pyrochlore Y2Ti2O7 (Fd-3m) was studied in SCAN, where its volume per atom equals 11.7 Å³ per atom. When it is measured, the volume is 11.70 Å³/atom (293 K, diffraction).

Within PBE0, tetragonal TlS (I4/mcm) is found to have a formation energy from the elements of -0.28 eV per atom. When it is measured, the formation enthalpy is -52.72 kJ/mol (298 K).

LiBa4Ga5Se12 (P-421c) was studied in HSEsol, where its volume per atom equals 27.1 Å³ per atom. In experiments on it, the volume is 27.35 Å³/atom (93 K, diffraction).

Within BLYP, In (I4/mmm) is found to have an a-axis lattice constant of 3.396 Å and a unit-cell parameter c of 5.374 Å. In experiments on In (I4/mmm), a = 3.251, c = 4.947 Å (body-centred tetragonal).

Within r2SCAN+D4, zinc blende GaSb is found to have a volume per atom of 28.4 Å³ per atom.

γ-AlTi was studied in DFT (r2SCAN), where its formation energy from the elements equals -0.44 eV per atom. In the lab, it shows a formation enthalpy of -72.7 kJ/mol, or -0.377 eV per atom.

A15 GaV₃ (Pm3̄n) was studied in hybrid DFT (HSE06), where its volume per atom equals 14.7 Å³ per atom.

CsCl-type AlCo was studied in DFT-LDA, where its volume per atom equals 10.9 Å³ per atom.

cubic W (Im3̄m) was studied in revPBE+D3, where its volume per atom equals 15.6 Å³ per atom. When W (Im-3m) is measured, the volume is 15.85 Å³/atom (diffraction).

Within HSEsol, B2 TiNi (Pm-3m) is found to have a volume per atom of 13.4 Å³ per atom. When TiNi (P21/m) is measured, the volume is 13.70 Å³/atom (diffraction).

triclinic SnAu₂K₂S₄ (P1̄) was studied in DFT (r2SCAN), where its unit cell dimension b equals 8.258 Å, its unit-cell parameter c equals 9.183 Å, its angle between the b and c axes equals 72.21 degrees and its beta equals 82.59 degrees.

Within r2SCAN+D3, Mo (Im-3m) is found to have a volume per atom of 15.4 Å³ per atom. As measured, it has a volume of 15.59 Å³/atom (diffraction).

antifluorite Li₂Te (Fm3̄m) was studied in LAK, where its a-axis lattice constant equals 6.615 Å. When it is measured, a = 6.51 Å (cF12).

Within optB86b-vdW, Th3P4-type Nd₃Te₄ is found to have an a-axis lattice constant of 9.474 Å. Experimentally, it has a = 9.43 Å (diffraction).

Within DFT (PBEsol), rock salt AgBr (Fm3̄m) is found to have a volume per atom of 22.9 Å³ per atom. Experimentally, it has a volume of 24.07 Å³/atom (diffraction).

Within rVV10, α-CeC₂ is found to have an a-axis lattice constant of 3.814 Å and a unit-cell parameter c of 6.370 Å. As measured, it has a = 3.878, c = 6.488 Å.